tetragonal ordered Hg$_{0.5}$Cd$_{0.5}$S$_{0.5}$Te$_{0.5}$ in P-4m2, substitutional As on the S site (AsS), 1 of 8 replaced | PET-OMat-S (machine-learned potential) | ΔE$_{sub}$ 1.08 eV
monoclinic Pb$_{3}$ZrTi$_{2}$O$_{9}$ in Pm, substitutional Ba on the Pb site (BaPb) (4-fold site), 1 of 6 replaced | PBEsol | ΔE$_{sub}$ -4.15 eV
orthorhombic AgNO$_{2}$ (silver nitrite) in Imm2, freestanding sheet, 1-layer-thick film | rev-vdW-DF2 | ionization potential 6.62 eV
tetragonal ordered Mg$_{0.5}$Cd$_{0.25}$Zn$_{0.25}$O(110) in P4mm, t$_{film}$ = 11.0 Å | PBEsol | mean nearest-neighbour distance 2.097 angstrom | film thickness measured between the outermost atomic centers 9.305 angstrom | minimum distance between any two atoms 2.006 angstrom
BiIr₂NbS₈, neutral vacant Ir site (site 2 of 2) in a sheet, cell size N_atoms = 36 | r²SCAN | distance between the outermost atomic planes 3.376 angstrom | average displacement of first-nearest-neighbor atoms away from the defect site 0.124 angstrom | maximum host-atom displacement 0.601 angstrom
trigonal SrAlSnH in P3m1, substitutional P on the Sn site (PSn), 1 of 9 replaced | r²SCAN (remark: doubtful) | ΔE$_{sub}$ -0.36 eV
trigonal TiZr$_{2}$N$_{3}$ in P-3m1 | PBEsol | DOS near E$_{F}$ (about ±0.4 eV) 0.359 states/eV per atom
orthorhombic ordered TaAs$_{0.5}$P$_{0.5}$(010) in Imm2, t$_{film}$ = 8.5 Å | PBEsol | electron work function 4.76 eV
trigonal TaW$_{2}$MoSe$_{8}$ in P3m1 | PBE+D3(BJ) | DOS near E$_{F}$ (about ±0.4 eV) 0.200 states/eV per atom
TaNbN2 in P-6m2, neutral Ta vacancy, 36-atom cell, from the pure elements | r²SCAN (remark: doubtful: it includes the strain energy of another functional's geometry) | formation energy 3.51 eV
NiAs-type chromium antimonide(10-10), t$_{film}$ = 10.1 Å | LDA (remark: doubtful) | DOS near E$_{F}$ (about ±0.2 eV) 0.782 states/eV per atom
orthorhombic TiNiGe$_{2}$ in Pmn2$_{1}$ | LDA | average volume per atom 14.1 Å^3/atom
monoclinic ordered Sn$_{0.2}$Ge$_{0.8}$(100) in C2/m, 18.2-Å-thick slab passivated with hydrogen | PBE | nucleus-to-nucleus film thickness excluding hydrogen atoms 17.11 angstrom | smallest separation between two non-hydrogen atoms 2.444 angstrom
orthorhombic Sn$_{2}$WCrS$_{8}$ in Pmm2, freestanding sheet, 2 layers thick | optB88-vdW | DOS near E$_{F}$ (about ±0.2 eV) 0.420 states/eV per atom
cubic ZrPtGe(110) in F-43m, t$_{film}$ = 4.3 Å | PBE | EA 3.87 eV
cubic LuIn$_{3}$ in Pm-3m, substitutional Sc on the Lu site (ScLu), 1 of 8 replaced | PBE (remark: doubtful: it includes the strain energy of another functional's geometry) | ΔE$_{sub}$ 0.03 eV
rhombohedral GeLu$_{2}$TiO$_{6}$ in R3 | optB88-vdW (remark: doubtful) | hole effective mass (harmonic mean over directions) 2.272 m_e
rhombohedral GaS (gallium(II) sulfide) in R-3m, freestanding sheet, 2 layers thick | LDA | calculated band gap 2.06 eV; vs expt.: GaS (3-layer polytype, R-3m): band gap = 2.55 eV (film, room-temperature photoluminescence)
orthorhombic PtNiSi$_{2}$(010) in Pmc2$_{1}$, t$_{film}$ = 5.9 Å | LDA (remark: doubtful: it includes the strain energy of another functional's geometry) | surface formation energy 2.53 J m-2
tetragonal FeCoB$_{2}$(100) in I-4m2, t$_{film}$ = 4.4 Å | PBEsol | mean nearest-neighbour distance 1.917 angstrom | film thickness measured between the outermost atomic centers 2.865 angstrom | minimum distance between any two atoms 1.778 angstrom
rhombohedral Mg$_{4}$AlSb in R-3m | SCAN (remark: doubtful) | DOS near E$_{F}$ (about ±0.4 eV) 0.183 states/eV per atom
Ga2AlNP2 in P3m1, (11-20) surface, 3.6 Å film | MACE-MPA-0 (machine-learned potential) | surface formation energy 0.42 J m-2
orthorhombic ordered In$_{0.5}$Al$_{0.5}$N in Pmn2$_{1}$, neutral H interstitial defect (H$_{\mathrm{i}}$), 32-atom supercell, elemental reference states | LDA (remark: doubtful: it includes the strain energy of another functional's geometry) | formation energy 1.16 eV
CaMnSi in P4/nmm, Al substituting for Si, 12.5% Al | PBEsol | unit cell dimension a 3.930 angstrom | cell length c 7.544 angstrom | ⟨d$_{NN}$⟩ (dopant site, 4-fold coordination) 2.469 angstrom | per-atom volume change ΔV/V$_{0}$ 1.431 %